DFT results

Task: estimate the RPBE result for trigonal HfTaZr$_{2}$Fe$_{8}$ (space group P3m1).
Answer: near-Fermi-level density of states (DOS, window half-width ≈ 0.4 eV) 1.030 states/eV per atom, degree of spin polarisation around E$_{F}$ -11.39 % and maximum site-projected spin moment 1.668 μB

Q: What does DFT (PBEsol) give for C$_\text{N}$ (site 1 of 3) in monoclinic ordered Hf$_{0.4}$Ti$_{0.6}$N (space group C2/m) (substituted fraction x = 1/15)?
A: The near-Fermi-level density of states (DOS, window half-width ≈ 0.4 eV) is 0.377 states/eV per atom.

Task: estimate the DFT (PBEsol) result for neutral P$_\text{As}$ in orthorhombic ordered In$_{0.5}$Al$_{0.25}$Ga$_{0.25}$P$_{0.75}$As$_{0.25}$ (space group Amm2) (32-atom cell, chemical potentials of the pure elements).
Answer: energy of formation -0.21 eV

Task: estimate the r²SCAN+rVV10 result for an ultrathin sheet of monoclinic ordered GeSe$_{0.5}$Te$_{0.5}$ (space group P2$_{1}$/m) (2 ML).
Answer: CBM depth below vacuum 3.46 eV

Task: estimate the r2SCAN meta-GGA result for B$_\text{Si}$ (site 10 of 10) in monoclinic ordered Sn$_{0.375}$Si$_{0.625}$ (space group Pm) (B doping level: 5%).
Answer: cell parameter a 7.133 Å, lattice parameter b 4.059 Å, unit-cell edge length c 13.71 Å, average of the 4 shortest interatomic distances from the doping site 2.242 Å and relative change in volume per atom -2.766 %

Task: estimate the BLYP result for the (10-10) surface of MoN (space group P63/mmc) (4.9 Å film) (remark: doubtful: it includes the strain energy of another functional's geometry).
Answer: surface formation energy 1.45 J m-2

Experiment gives ZrAl2 (P63/mmc) a = 5.282, c = 8.748 Å (Zn2Mg type).
Q: What does DFT (PBE) give for hexagonal Laves phase zirconium dialuminide?
A: The cell parameter a is 5.292 Å and the unit-cell edge length c is 8.779 Å.

Q: What does DFT (PBE) give for monoclinic GeSiN$_{2}$O (space group Cm)?
A: The computed largest gap near E$_{F}$ is 3.313 eV and the computed energy gap between occupied and unoccupied states is 3.313 eV.

Q: What does DFT (PBE) give for the (110) face of thortveitite-type indium germanate (15.9-Å-thick slab)?
A: The surface formation energy is 0.77 J m-2.

Task: estimate the PBE+D3(BJ) result for Bi$_\text{Te}$ in trigonal ordered GaTe$_{0.25}$Se$_{0.5}$S$_{0.25}$ (space group P3m1) (substituted fraction x = 1/4).
Answer: cell parameter a 3.794 Å, unit-cell edge length c 16.08 Å, average of the 3 shortest interatomic distances from the doping site 2.730 Å and relative change in volume per atom -0.206 %

Task: estimate the PET-OMat-S (machine-learned potential) result for trigonal Cd$_{2}$PbHg$_{3}$S$_{3}$Se$_{3}$ (space group P31m).
Answer: V/N 30.0 Å3/atom

Q: What does DFT (PBEsol) give for the (11-20) face of hexagonal WTiC$_{2}$ (space group P-6m2) (3.6-Å-thick slab) (remark: doubtful: the k-mesh, or the interpolation on it, may be too coarse)?
A: The near-Fermi-level density of states (DOS, window half-width ≈ 0.2 eV) is 0.639 states/eV per atom.

Task: estimate the DFT (PBE) result for Pb substituting for Sr in Sr2HfTiO6 (space group I4/m) (1 in 6).
Answer: ΔE$_{sub}$ 4.19 eV

Task: estimate the HSE06@PBE result for the (010) surface of Al4As3Sb (space group Cm) (8.2 Å film).
Answer: computed VBM–CBM gap 1.68 eV

Task: estimate the DFT (PBE) result for the (110) surface of ZrTiSi4 (space group F222) (6.4 Å film).
Answer: surface formation energy 1.96 J m-2

Task: estimate the r2SCAN meta-GGA result for the (11-20) surface of SnHfGe2 (space group R3m) (4.3 Å film) (remark: doubtful: the cells may differ in a second way, such as a distortion that only some of them made, so their differences needn't come from the stated change).
Answer: near-Fermi-level density of states (DOS, window half-width ≈ 0.2 eV) 0.535 states/eV per atom

Q: What does MACE-MPA-0 (machine-learned potential) give for neutral V$_\text{N}$ (next to 3 Mo and 2 Zr) in hexagonal ZrMoN$_{2}$ (space group P-6m2) (32-atom cell, chemical potentials of the pure elements)?
A: The energy of formation is 0.62 eV.

Q: What does WC give for the (100) face of orthorhombic MgZn$_{2}$O$_{3}$ (space group Cmc2$_{1}$) (14.6-Å-thick slab)?
A: The CBM depth below vacuum is 4.54 eV.

Q: What does DFT (PBEsol) give for monoclinic ordered PbS$_{0.125}$Se$_{0.375}$Te$_{0.5}$ (space group C2/m)?
A: The cell parameter a is 15.29 Å, the lattice parameter b is 8.833 Å, the unit-cell edge length c is 7.651 Å and the interaxial angle β in the conventional cell is 109.5 degrees.

As measured, TiO2 (P42/mnm) has a volume of 10.39 Å³/atom (300 K, diffraction).
Q: What does PET-MAD-S 1.6 (machine-learned potential) give for hexagonal titanium dioxide (space group P6$_{3}$/mmc)?
A: The V/N is 24.2 Å3/atom.

Measurements on bulk Zn (P63/mmc) find a band gap of 0 eV (a metal, no gap).
Q: What does DFT (PBE) give for the (10-10) surface of hcp Zn (space group P63/mmc) (13.7 Å film)?
A: The computed VBM–CBM gap is 0.00 eV.

Task: estimate the r2SCAN meta-GGA result for a neutral P vacancy (site 5 of 6) in In3Ga2AlP6 (space group P3m1) (36-atom cell).
Answer: mean radial displacement of the defect's first coordination shell (positive outward) -0.269 Å and displacement d$_{max}$ of the most displaced host atom 0.317 Å

Q: What does WC give for a (10-10) film of ZnO (about 11 Å thick)?
A: The CBM depth below vacuum is 4.88 eV.

Task: estimate the PET-MAD-S 1.6 (machine-learned potential) result for monoclinic ordered Ge$_{1.5}$Sn$_{0.5}$SiN$_{4}$ (space group Pm).
Answer: Voigt–Reuss–Hill shear modulus 80.97 GPa, Young's modulus E in the Hill approximation 209.3 GPa, maximum phonon frequency at Γ (simulation cell) 974.4 cm⁻¹ and mixing energy relative to Ge$_{3}$Si$_{3}$N$_{8}$ and Ge$_{3}$Sn$_{3}$N$_{8}$ in the Pm structure 48.73 meV/atom

Task: estimate the AM05 result for the (001) face of monoclinic FeCo$_{3}$ (space group C2/c) (8.1-Å-thick slab).
Answer: net spin moment 1.83 Bohr magnetons per atom

Task: estimate the PBE0@PBE result for Bi2Sb2S3Te3 (space group Cm).
Answer: computed direct gap E$_{g}$,dir 1.334 eV

Task: estimate the DFT (PBE) result for a (100) film of VO2 (about 9 Å thick, with S for the outermost O).
Answer: mean nearest-neighbour distance 1.918 Å, distance between the outermost atomic planes 9.925 Å and nearest-neighbor distance between a substituted site and the rest of the film 2.263 Å

Q: What does DFT (PBEsol) give for NbMo (space group Cmmm)?
A: The cell parameter a is 3.194 Å, the lattice parameter b is 4.542 Å, the unit-cell edge length c is 4.485 Å, the crystal density is 9.642 g/cm^3, the mean nearest-neighbour distance is 2.753 Å and the shortest nearest-neighbor distance is 2.753 Å.

Task: estimate the PET-MAD-S 1.6 (machine-learned potential) result for the (11-20) face of trigonal Mg$_{2}$Sb$_{3}$ (space group P-3m1) (7.2-Å-thick slab).
Answer: surface formation energy 0.39 J m-2

Task: estimate the DFT (PBEsol) result for Se$_\text{I}$ in a sheet of zinc iodide (substituted fraction x = 1/24).
Answer: valence band maximum below the vacuum level 5.82 eV

Q: What does DFT (PBEsol) give for the (10-11) face of rhombohedral Ag$_{4}$Te$_{3}$ (space group R-3m) (3.6-Å-thick slab) (remark: doubtful)?
A: The near-Fermi-level density of states (DOS, window half-width ≈ 0.2 eV) is 0.717 states/eV per atom.

Task: estimate the r²SCAN+rVV10 result for Sb$_\text{Zn}$ (site 2 of 2) in orthorhombic ordered Mg$_{0.25}$Zn$_{0.75}$Te (space group Pmm2) (substituted fraction x = 1/12) (remark: doubtful: it includes the strain energy of another functional's geometry).
Answer: ΔE$_{sub}$ 2.92 eV